First-principles data

Task: estimate the r2SCANh result for Na₃AgS₂ (space group Ibam).
Answer: V/N 23 A^3/atom
When it is measured, the volume is 23.06 Å³/atom (diffraction).

Q: What does r2SCAN+U give for MnHfO₃ (space group R3c)?
A: The magnetic moment per atom is 0.0 Bohr magnetons per atom.

Q: What does DFT (r2SCAN) give for CsHfF₅ (space group P4/m)?
A: The V/N is 22 A^3/atom.

Q: What does r2SCAN+U give for Na₃NiFe₂O₆ (space group C2/m) (remark: the magnetic order is undecided)?
A: The largest atomic magnetic moment is 3.97 Bohr magnetons, the saturation magnetisation μ_0M_s is 0.00 T and the ferromagnetic stabilization energy relative to the lowest competing magnetic order is -1 meV per magnetic atom.

Q: What does DFT (r2SCAN) give for Sr2CoO4 (space group I4/mmm)?
A: The largest atomic magnetic moment is 1.91 Bohr magnetons, the saturation magnetisation μ_0M_s is 0.27 T and the modulus of the electron spin polarization P(E_F) is 33 %.

Task: estimate the r2SCANh result for KInTe₂ (space group I4/mcm).
Answer: computed minimum direct band gap 2.12 eV and D_calc 4.84 g/cm^3

Q: What does DFT-PBE give for ordered Zr₀.₅Ti₀.₅F₃ (space group Fm3̄m)?
A: The V/N is 17 A^3/atom.
In the lab, it shows a volume of 17.29 Å³/atom (diffraction).

Task: estimate the DFT (r2SCAN) result for Sr₃Sn₄O₅Se₆ (space group Cm).
Answer: D_calc 4.42 g/cm^3, ΔE vs. competing phases 151 meV per atom and atomization energy per atom 4.18 eV per atom

Q: What does DFT (r2SCAN) give for MoNi (space group P2₁/m)?
A: The magnetic moment per atom is 0.0 Bohr magnetons per atom.

Q: What does DFT-PBE give for CrTiN₂ (space group Pmm2)?
A: The B_0 is 307 GPa.

Q: What does r2SCAN+U give for Rb₃CoO₃Br (space group P6₃/m)?
A: The E_f is -1.5 eV per atom.

Q: What does r2SCAN+U give for K₂CrO₃ (space group Cmcm)?
A: The magnetic moment per atom is 0.0 Bohr magnetons per atom.